First-principles data

Formula; Space group; System; Theory; Remark; Result; measured
AlB4N5; I-4; under uniaxial strain of +1.5% in the [001] direction; TPSS; -; theoretical smallest direct gap 4.536 eV; -
C2H3AuClN; P21/m; under 2 GPa pressure; GW (G₀W₀@r2SCAN); -; theoretical band gap 4.99 eV; -
K5AgO2Se; P4/mmm; +1% uniaxial strain along [001]; DFT-r2SCAN; -; volume 28.5 Å³/atom; -
beta-tellurium dioxide; Pbca; under uniaxial strain of +0.8% in the [001] direction; rev-vdW-DF2; doubtful; hole mass (harmonic mean over directions) 0.901 m_e; -
Na6CrFeSi2C2O14; Pm; -; DFT-HSE06; not the ground state; theoretical band gap 3.67 eV; -
Ba2TlNbO6; R-3; under uniaxial strain of -0.8% in the [0001] direction; DFT-HSE06; -; volume 14.7 Å³/atom; -
Ba2PbUO6; Fm-3m; -; mTASK; -; theoretical smallest direct gap 1.524 eV; -
FeCoCd; P3m1; with the lattice vectors of FeCoIn; DFT-r2SCAN; -; theoretical band gap 0.00 eV; -
Ti3Au; P4/mmm; -; r2SCAN+rVV10; -; "density of states within about 0.2 eV of the Fermi level 1.020 states/eV per atom; mean Fermi velocity 1.942 10⁵ m/s"; -
CuAu-type copper indium sulfide; -; -; DFT-HSE06; -; theoretical band gap 1.25 eV; CuInS2 (chalcopyrite, I-42d): band gap = 1.53 eV (single crystal, 300 K, spectroscopic ellipsometry)
KNi2Te2; I4/mmm; -; DFT (LDA); -; energy of formation -0.32 eV/atom; -
CoIn; Pm-3m; -; DFT (LDA); -; elastic Debye temperature 326.7 K; -
Ta5WRu6; Immm; -; DFT-HSE06; -; theoretical band gap 0.00 eV; -
Ca2FeCuO4; Cmmm; -; DFT-r2SCAN; -; "density of states within about 0.2 eV of the Fermi level 0.145 states/eV per atom; spin polarisation near the Fermi level 14.85 %; largest spin moment on one atom 3.216 μB"; -
manganese telluride; P42/mnm; -; rMS-RPBEl; "not the ground state; doubtful: it includes the strain energy of another functional's geometry"; energy of formation -0.33 eV/atom; MnTe (P63/mmc): formation enthalpy = -108.7 kJ/mol (powder, 298 K, EMF with liquid electrolyte)
Ti7Co; Im-3m; -; PET-OMat-S (machine-learned potential); -; lowest optical phonon at the zone centre (negative if imaginary) -142.5 cm⁻¹; -
NdSBr; P4/nmm; -; DFT (LDA); -; net moment 1.04 μB/atom; -
BaSrCa2Zn2N4; Amm2; -; TM; -; theoretical smallest direct gap 0.535 eV; -
Zr4Pt4SnGeSi2; Pm; under uniaxial strain of -2.4% in the [001] direction; DFT-r2SCAN; -; "hole mass (harmonic mean over directions) 0.411 m_e; energy relative to the unstrained cell 6.901 meV/atom; uniaxial stress, positive in tension -4.652 GPa"; -
TaCo8; I4/mmm; ferromagnetic configuration; optPBE-vdW; -; net moment 1.06 μB/atom; -
SiH3BrClF; Pnma; -; HSE06+D3(BJ); -; energy of formation -0.61 eV/atom; -
SnPt2S2Se4; P3m1; under uniaxial strain of +1.2% in the [1-100] direction; r2SCAN+D3(BJ); doubtful: the average over energy may be far from the value at the Fermi level itself, and can even change the other way; density of states within about 0.2 eV of the Fermi level 0.094 states/eV per atom; -
Sc2PSe; Pmmn; -0.75% isotropic strain within the (001) plane; DFT-r2SCAN; -; "longest distance from P to its first shell of neighbours 2.664 Å; strain normal to the (001) plane 0.471 %"; -
AuCuZn2; Pmmn; -2.4% isotropic strain within the (001) plane; DFT (LDA); -; density of states within about 0.2 eV of the Fermi level 0.287 states/eV per atom; -